DFT results

We ran PBEsol on ordered GaP0.5As0.5 [P4/mmm] (constrained to the In2PAs lattice) and found that its theoretical electronic band gap is 0.00 eV. As measured, unstrained GaP0.5As0.5 (alloy, F-43m) has a band gap of 2.0 eV (300 K).